Crystal	Space group	Case	Functional	Remark	Result	experimental value
intermetallic CaMgAgAu	Cm	-	PBEsol	-	volume 21.6 Å^3/atom	-
WMo3Se8	P-6m2	-0.75% uniaxial strain along [11-20]	GFN1-xTB (tight binding)	doubtful: it relaxed to a cell whose proportions differ from the given one's by over 8%	lowest optical-branch frequency at the BZ center (negative for an imaginary mode) 12.14 cm-1	-
cadmium tin oxide (CdSn₃O₄)	Pmm2	lattice fixed to that of MgSn₃O₄	rVV10	without LO-TO splitting	ω_max(Γ) 478 cm-1	-
Sn₂Zn₂Se₃Te	Cm	-	optPBE-vdW	doubtful: it includes the strain energy of another functional's geometry	formation enthalpy -0.44 eV/atom	-
NO₂	Im3̄	at p = 3 GPa	r2SCAN+D3(BJ)	-	theoretical electronic band gap 3.06 eV	-
intermetallic ZrTiW₄Mo₆	C2/m	-	PBEsol	without LO-TO splitting	ω_max(Γ) 290 cm-1	-
Mg2SeTe	P4/mmm	-	PBEsol	without LO-TO splitting	ω_max(Γ) 245 cm-1	-
zinc vanadium oxide (ZnV₂O₆)	C2	(100) biaxial strain, ε = +0.75%	optB86b-vdW	-	theoretical direct gap Eg,dir 2.598 eV	unstrained ZnV2O6 (C2/m): smallest direct gap = 2.6 eV (powder, diffuse reflectance)
sodium lithium silver carbide (Na₂LiAg₃C₆)	R32	uniaxial strain ∥ [112̄0]: +0.75%	r²SCAN	-	volume 19.8 Å^3/atom	-
BiSBr	P3m1	-	LDA	doubtful: it includes the strain energy of another functional's geometry	formation enthalpy -0.70 eV/atom	BiSBr (Pnma): formation enthalpy = -0.5811 eV/atom (powder, 298 K, decomposition pressure measurements)
barium iron rhodium phosphide (BaFeRhP₂)	I4̄m2	uniaxial strain ∥ [001]: +1%	HSE06	-	electronic DOS in a window of about ±0.2 eV centered on the Fermi energy 0.253 states/eV per atom; strain energy per atom 0.644 meV atom⁻¹; uniaxial stress σ (positive in tension) 1.087 GPa	-
lanthanum rhodium germanide (La₂RhGe)	Amm2	-	optB88-vdW	-	volume 25.4 Å^3/atom	-
ordered MoGe₀.₅Si₁.₅	P4/mmm	-	PBEsol	-	elastic constant C33 482.9 GPa; elastic constant C44 193.3 GPa; ν_VRH 0.169; polycrystalline P-wave velocity 7.948 km/s; shear sound speed (polycrystalline) 5.017 km/s; Debye temperature ΘD from the average sound velocity 687.7 K	-
δ′-NbN	-	-	PET-OMat-S (machine-learned potential)	without LO-TO splitting	ω_max(Γ) 643 cm-1	-
Pb₂GeSiO₈	C2/m	lattice fixed to that of Sn₂GeSiO₈	AM05	doubtful: a control may not isolate what it is meant to, or may not be quite as described	theoretical electronic band gap 1.00 eV	-
zirconium nitride (Zr₄N₃)	R3̄m	-	HSE06	-	electronic DOS in a window of about ±0.2 eV centered on the Fermi energy 0.375 states/eV per atom	-
MgZnIn	F-43m	on the lattice of MgAuIn	LDA	-	lowest optical-branch frequency at the BZ center (negative for an imaginary mode) 138.2 cm-1	-
intermetallic Au₃Ag	Pmm2	at p = 3 GPa	HSE06	-	volume 17.2 Å^3/atom	-
Cu₃SbTe₄	P4̄3m	-	r²SCAN	-	formation enthalpy -0.09 eV/atom	-
ordered ZnS₀.₅Se₀.₅	I4̄2d	(110) biaxial strain, ε = +1%	r²SCAN	-	lowest optical-branch frequency at the BZ center (negative for an imaginary mode) 80.16 cm-1	-
barium silver sulfide (BaAg₂S₂)	I4₁/amd	-	PBEsol	-	bulk modulus B 39 GPa	-
chalcopyrite MgSiAs₂	I4̄2d	(110)-plane biaxial strain: -3%, cell clamped out of plane	PBEsol	-	strain energy per atom 19.25 meV atom⁻¹; average in-plane stress (σxx + σyy)/2 (tensile > 0) -4.565 GPa	-
Al₂B₄N₃P₃	C222	-	PBEsol	-	Debye temperature ΘD from the average sound velocity 913.0 K	-
antiperovskite Ti₃AlC	-	uniaxial strain ∥ [110]: +2.25%	r²SCAN	-	electronic DOS in a window of about ±0.2 eV centered on the Fermi energy 0.597 states/eV per atom; strain energy per atom 5.398 meV atom⁻¹; uniaxial stress σ (positive in tension) 5.236 GPa	-
sodium lutetium selenide (NaLuSe₂)	R3̄m	-	PBEsol	-	volume 24.0 Å^3/atom	-
titanium rhodium phosphide (TiRhP)	P6̄2m	-	r²SCAN	-	formation enthalpy -1.20 eV/atom	-
indium gallium zinc oxide (InGaZnO₄)	R3m	at p = 2.5 GPa	DD-r2SCANH	-	theoretical direct gap Eg,dir 4.108 eV	InGaZnO4 (R-3m) at ambient pressure: band gap = 3.27 eV (powder, optical gap)
magnesium ruthenium oxide (MgRuO₄)	Pnc2	-	MACE-MPA-0 (machine-learned potential)	-	volume 11.1 Å^3/atom	-
TaMoCN	R3m	-	optB88-vdW	-	electronic DOS in a window of about ±0.2 eV centered on the Fermi energy 0.361 states/eV per atom; ⟨vF⟩ 5.557 10⁵ m/s	-
scandium telluride (Sc₂Te₃)	C2/c	-	PBEsol	-	bulk modulus B 41 GPa	-
BiSbOSe₂	Cmc2₁	-	LDA	doubtful: it relaxed to a cell whose proportions differ from the given one's by over 8%	hole eff. mass (directional harmonic avg.) 0.467 m₀	-
ZrTaNb2	Fm-3m	-	r²SCAN	-	a 6.728 Å; mass per unit volume 9.989 g/cm³; average nearest-neighbor distance 2.913 Å	-